Calculated properties

Crystal  Symmetry  System  Theory  Remark  Result  measured
GaAl₅P₆  Pm, monoclinic  -  PBE+D3(BJ)  doubtful: it includes the strain energy of another functional's geometry  formation enthalpy -0.6 eV/atom  -
C15 HfW2  Fd-3m  -  SevenNet-l3i5 (machine-learned potential)  -  mean atomic volume 18 Å³ per atom  volume 18.23 Å³/atom (diffraction)
ordered Zr₀.₂₅Ti₀.₇₅Si₀.₅Ge₀.₅  Pm, monoclinic  -0.5% biaxial strain in the (001) plane  DFT (r2SCAN)  -  density of states within about 0.2 eV of the Fermi energy 0.362 states/eV per atom; ΔE vs. the undeformed cell 0.698 meV/atom; average in-plane normal stress (+ tensile, − compressive) -1.301 GPa  -
Ba₂BiTaO₆  Amm2, orthorhombic  -  r2SCAN+rVV10  doubtful  mh* (harmonic average over directions) 0.295 m_e  -